ZrSiC2 (space group R3m) | HSE06@PBE | computed bandgap: 1.81 eV
MoSeTe (space group P-3m1), ultrathin sheet, 3-layer slab | HSE06@PBE | computed bandgap: 0.89 eV
beta-MoB2 (space group R-3m), (11-20) surface, 6.0 Å film | LDA | computed bandgap: 0.00 eV; vs measured: bulk MoB2 (phase not stated): band gap = 0 eV (a metal, no gap)
MgSiN2 (space group P3m1) | HSE06@PBE | computed bandgap: 3.01 eV; vs measured: MgSiN2 (wurtzite-type superstructure, orthorhombic, Pna21): band gap = 5.6 eV (powder, X-ray absorption and emission spectroscopy)
B2 nickel monoaluminide, (110) surface, 10.1 Å thin film | RPBE | computed bandgap: 0.00 eV; vs measured: bulk NiAl (CsCl structure, Pm-3m): band gap = 0 eV (metallic, no gap)
AlNbO4 (space group Cmmm), (010) surface, 9.7 Å film | HSE06@PBE | computed bandgap: 3.49 eV
lanthanum niobate (space group P2/c) | r²SCAN | computed bandgap: 3.85 eV; vs measured: LaNbO4 (monoclinic fergusonite, C2/c): band gap = 4.35 eV (powder, UV-vis diffuse reflectance)
MgCdTe2 (space group P3m1) | WC | computed bandgap: 1.43 eV